First-principles data

TiZrHf2O8 (P-42m, No. 111) | PBE | formation energy -3.37 eV per atom
hexagonal MoP, -1.5% biaxial strain in the (0001) plane | PBEsol | N(E) within ~0.2 eV of EF 0.357 states/eV per atom | average Fermi velocity 6.689 10⁵ m/s | E_strain 8.375 meV/atom | mean in-plane stress (negative in compression) -6.233 GPa
pre-perovskite PbTiO3 (I4/m), -1.5% biaxial strain in the (110) plane | PBE0 | calculated lowest direct band-gap energy E_dir 4.468 eV
NbBiBr8 (C2/m, No. 12), +1.5% biaxial strain in the (001) plane | HSE06@PBE | calculated E_gap 1.38 eV
CoSrSi2 (I4/mmm, No. 139), at 4 GPa | PBEsol | N(E) within ~0.2 eV of EF 0.442 states/eV per atom
CuPt-ordered GaInP2 | PBEsol | bulk modulus B 73 GPa
C-type Lu2Si2O7 | PBEsol | unit-cell edge length a 6.745 Å | b-axis length 8.835 Å | length of lattice vector c 4.741 Å | mass density 6.226 g/cm^3 | average nearest-neighbor distance ⟨dNN⟩ 1.739 Å | angle β between the conventional lattice vectors a and c 102.0 deg [experiment: a = 6.762, b = 8.835, c = 4.711 Å (293 K, X-ray diffraction, on the paper's own axes), density = 6.23 g/cm³ (thortveitite type, monoclinic)]
SnSiGe2 (P3m1, No. 156), +3% uniaxial strain along [11-20] | PET-OMat-S (machine-learned potential) | E_strain 6.131 meV/atom | longitudinal stress in uniaxial tension (+) or compression (−) 2.541 GPa
body-centered cubic Ag | GFN1-xTB (tight binding) | elastic constant C11 98.50 GPa | elastic constant C12 114.9 GPa | elastic constant C44 45.53 GPa
Zn3CuO4 (C2/m, No. 12), -1.5% biaxial strain in the (001) plane | HSE06 | net spin moment 0.12 Bohr magnetons per atom
ZnCl2 (P42/nmc) | HSE06@PBE | calculated E_gap 5.24 eV
AlGaP2 (P3m1, No. 156) | PBEsol | lowest ω_opt(Γ) (< 0 if imaginary) 85.83 cm^-1 | average high-frequency dielectric constant 9.444 | isotropically averaged refractive index n(λ → ∞) 3.073
RuSi (P2_13, No. 198), on the lattice of CoSi | SevenNet-0 (machine-learned potential) (remark: without LO-TO splitting) | maximum zone-center phonon frequency (no LO-TO splitting) 515 cm^-1
TiSiC2 (P3m1, No. 156) | PBEsol | calculated E_gap 0.40 eV
MoWN2 (C2/m, No. 12), +2.4% uniaxial strain along [010] | PBE | N(E) within ~0.4 eV of EF 0.450 states/eV per atom
Co4NaKSe4 (C2/m, No. 12), -1.5% biaxial strain in the (001) plane | PBE | net spin moment 0.40 Bohr magnetons per atom
In3PAs2 (Imm2, No. 44) | PBEsol | unit-cell edge length a 4.258 Å | b-axis length 12.78 Å | length of lattice vector c 6.015 Å | mass density 5.331 g/cm^3 | average nearest-neighbor distance ⟨dNN⟩ 2.579 Å
InSbSeTe2 (Imm2, No. 44) | r²SCAN | N(E) within ~0.2 eV of EF 0.427 states/eV per atom
Cr4Tb2Ba2O11 (Cmmm, No. 65) | PBE+U | unit-cell edge length a 7.946 Å | b-axis length 15.47 Å | length of lattice vector c 3.913 Å
InAlP2 (P-4m2) | SevenNet-l3i5 (machine-learned potential) | atomic volume 23.6 A^3/atom
RuCuAl4 (P4/mmm) | TPSS | calculated E_gap 0.00 eV
Zn3SeTe2 (Imm2, No. 44) | PBEsol (remark: without LO-TO splitting) | maximum zone-center phonon frequency (no LO-TO splitting) 214 cm^-1
cubic perovskite VCaO3, at 9 GPa | PBE (remark: doubtful) | net spin moment 0.07 Bohr magnetons per atom
VHfSe4 (Cmmm, No. 65), +3% uniaxial strain along [100], other dimensions held | PBEsol | average nearest-neighbor distance ⟨dNN⟩ 2.513 Å | shortest bond length from Hf to its first coordination sphere 2.580 Å | longest Hf bond length in the first coordination shell 2.764 Å
Al2GaB2N5 (Cm, No. 8), -2% uniaxial strain along [001] | LDA | CBM effective mass 0.45 m_e
CoFe4O5 (I4/mmm, No. 139) | MACE-MPA-0 (machine-learned potential) | GH 40.66 GPa | Hill-averaged Young's modulus 113.6 GPa | elastic constant C11 250.4 GPa | elastic constant C12 124.7 GPa | elastic constant C13 173.9 GPa | elastic constant C33 201.9 GPa
AlPS4 (P-42c, No. 112), +2.4% biaxial strain in the (001) plane | PBE+D3(BJ) | calculated lowest direct band-gap energy E_dir 2.775 eV
PdO (P6_3mc, No. 186) | MACE-MPA-0 (machine-learned potential) | formation energy -0.13 eV per atom [experiment: PdO (P42/mmc): formation enthalpy = -121.01 kJ/mol (298 K, impedance dispersion analysis)]
Ni3CoSi4 (Pm, No. 6) | PBE | mass density 5.957 g/cm^3 | average nearest-neighbor distance ⟨dNN⟩ 2.280 Å | unit-cell edge length a 5.215 Å | b-axis length 3.245 Å | length of lattice vector c 5.721 Å | angle β between the conventional lattice vectors a and c 90.16 deg
TaNbC2 (P-6m2) | PW91 | atomic volume 11.6 A^3/atom
SnWO5 (Pm) | PBE | formation energy -1.78 eV per atom
VSnS4 (P3m1), spins alternating (0001) planes | PBE+D3(BJ) | atomic volume 19.8 A^3/atom